monoclinic Y₆Pd₂C (P2₁/c, #14) / HSE06 / formation energy from the elements -0.57 eV/atom
TeSO4 (Cc) / HSE06 / formation energy from the elements -0.97 eV/atom
CaMg4Zn2 (Cmmm) / r2SCAN / formation energy from the elements -0.13 eV/atom
TiNbN2 (P4/mmm) / r2SCAN / formation energy from the elements -1.53 eV/atom
tetragonal Ra₄SrAu₂O₈ (I4/mmm, #139) / r2SCAN / formation energy from the elements -1.95 eV/atom
spinel AlV₂O₄ (Fd3̄m, #227) / r2SCAN / formation energy from the elements -2.83 eV/atom
orthorhombic NdNb₂O₆F (Imma, #74) / r2SCAN+rVV10 / formation energy from the elements -3.27 eV/atom
monoclinic NdBiO₄ (C2/c, #15) / r2SCAN / formation energy from the elements -2.13 eV/atom
InGa2AlO6 (P-1) / HSE06 / formation energy from the elements -2.14 eV/atom
orthorhombic Ca₃Ni₄Si₄ (Immm, #71) / r2SCAN / formation energy from the elements -0.58 eV/atom
orthorhombic Sc₃AsS₂ (Immm, #71) / r2SCAN+rVV10 / formation energy from the elements -1.99 eV/atom
BiTeS (C2/m) / r2SCAN+rVV10 / formation energy from the elements -0.28 eV/atom
tetragonal Mn₂NiPtSb₂ (I4̄2d, #122) / r2SCAN / formation energy from the elements -0.48 eV/atom
tetragonal In₂AsTe (P4/mmm, #123) / r2SCAN+rVV10 / formation energy from the elements -0.24 eV/atom
Bi3O3S (R-3) / r2SCAN+rVV10 / formation energy from the elements -0.98 eV/atom
rhombohedral CuFeO₃ (R3̄, #148) / r2SCAN+U / formation energy from the elements -1.17 eV/atom
tetragonal ordered Hf₀.₇₅Ti₀.₂₅O₂ (I4̄2m, #121) / r2SCAN / formation energy from the elements -3.65 eV/atom
Mg4ZnSe5 (Cmc21) / r2SCAN+rVV10 / formation energy from the elements -1.32 eV/atom
cubic Hf₆Ni₈Be₁₅ (Fm3̄m, #225) / r2SCAN / formation energy from the elements -0.42 eV/atom
monoclinic MoN₁₆S₁₅F₄₈ (Cm, #8) / HSE06+D3 / formation energy from the elements -0.91 eV/atom
orthorhombic Ba₃Sb₂O (Cmcm, #63) / r2SCAN+rVV10 / formation energy from the elements -1.70 eV/atom
orthorhombic ordered MgTe₀.₂₅Se₀.₇₅ (Pmn2₁, #31) / HSEsol / formation energy from the elements -1.31 eV/atom
cubic Tb₁₆FeP₁₅ (Im3̄m, #229) / PBEsol / formation energy from the elements -1.48 eV/atom
orthorhombic EuAuHg₂ (Cmcm, #63) / r2SCAN / formation energy from the elements -0.55 eV/atom
pyrochlore lutetium titanate (Fd3̄m, #227) / r2SCAN+U / formation energy from the elements -3.63 eV/atom
columbite-type magnesium niobate / r2SCAN / formation energy from the elements -2.99 eV/atom; vs expt.: formation enthalpy -2576 kJ/mol (powder, DSC heat of reaction of MgO with Nb2O5)
HfTaSe (P4/nmm) / optB86b-vdW / formation energy from the elements -0.77 eV/atom
triclinic Zn₂V₄O₉ (P1̄, #2) / r2SCAN+U / formation energy from the elements -2.25 eV/atom
monoclinic BiInTe (P2₁/m, #11) / r2SCAN+rVV10 / formation energy from the elements -0.30 eV/atom
triclinic tetravanadium heptoxide (P1̄, #2) / r2SCAN+U / formation energy from the elements -2.51 eV/atom; vs expt.: formation enthalpy -631 kcal/mol (298 K)
orthorhombic Cs₂Pd₃S₄ (Fmmm, #69) / r2SCAN+rVV10 / formation energy from the elements -0.90 eV/atom
monoclinic Sc₅Te₂ (C2/c, #15) / r2SCAN / formation energy from the elements -0.67 eV/atom